Calculated properties

Crystal; Symmetry; Theory; Volume [Å³/atom]; expt.
3C-SiC; F-43m; DFT-HSE06; 10; volume 10.35 Å³/atom (diffraction)
skutterudite CeOs4P12; -; r²SCAN, at 300 K with vibrations; 16; -
rock salt CsF; -; revPBE+D3; 29; volume 27.11 Å³/atom (diffraction)
half-Heusler MnPtSn; F-43m; r²SCANh; 20; volume 20.47 Å³/atom (diffraction)
C14 ScFe2; -; HSE06+D3; 15; ScFe2 (Fd-3m): volume 14.53 Å³/atom (diffraction)
tetragonal Mo5Si3; -; r²SCANh; 14; volume 14.17 Å³/atom (diffraction)
GdFeO3; Pnma; vdW-DF3-opt2; 11; volume 11.50 Å³/atom (diffraction)
2H-WSe2; P6_3/mmc; r²SCAN+rVV10; 21; volume 20.15 Å³/atom (diffraction)
L12 TaRh3; Pm-3m; DFT-HSE06; 14; volume 14.38 Å³/atom (diffraction)
Co2B; I4/mcm; revPBE; 9; volume 8.85 Å³/atom (diffraction)
Rb3Sb2Br9; P-3m1; r²SCAN0; 37; volume 37.89 Å³/atom (diffraction)
Cr3Si-type Nb3Al; -; DFT-r2SCAN; 17; -
monoclinic Cu2GeS3; Cc; rVV10; 19; -
Na2SO3; P-3; r²SCANh; 13; volume 13.10 Å³/atom (diffraction)
hexagonal LaBr3; P6_3/m; vdW-DF2; 34; volume 30.98 Å³/atom (diffraction)
B2 RhAl; Pm-3m; rVV10; 14; -
Tl2Te; C2/c; DFT-r2SCAN; 35; volume 32.68 Å³/atom (293 K, diffraction)
K2WO4; C2/m; HSEsol; 18; volume 18.36 Å³/atom (diffraction)
orthorhombic perovskite NaMnF3; -; HSE06+D3; 12; volume 12.76 Å³/atom (diffraction)
chalcopyrite AgFeSe2; I-42d; DFT-PBEsol; 23; -
monoclinic GaTe; C2/m; rev-vdW-DF2; 31; volume 29.94 Å³/atom (diffraction)
Th3P4-type Nd3Te4; -; DFT-PBE; 31; volume 29.95 Å³/atom (diffraction)
LuPd3; Pm-3m; PET-OMat (a learned potential that was trained on PBE), at its own relaxed structure and not DFT's; 17; volume 16.43 Å³/atom (diffraction)
InBr3; C2/m; RPBE; 43; volume 30.33 Å³/atom (diffraction)
rock salt ThS; -; r²SCANh; 23; volume 22.80 Å³/atom (diffraction)
CdMoTeO6; P-421m; DFT-PBEsol; 14; volume 14.05 Å³/atom (diffraction)
RbCuZrS3; Cmcm; PBE0; 23; -
orthorhombic LuFeO3; Pnma; r²SCAN+D3; 11; volume 10.94 Å³/atom (diffraction)
SnF4; I4/mmm; HSE06+D3; 13; volume 13.01 Å³/atom (diffraction)
MoSi2-type OsAl2; -; PET-OMat (a learned potential that was trained on PBE), at its own relaxed structure and not DFT's; 14; -
chalcopyrite ZnGeAs2; -; revPBE; 24; volume 22.40 Å³/atom (diffraction)
tetragonal Cd3P2; -; DFT (LDA); 22; Cd3P2 (Pn-3m): volume 22.25 Å³/atom (diffraction)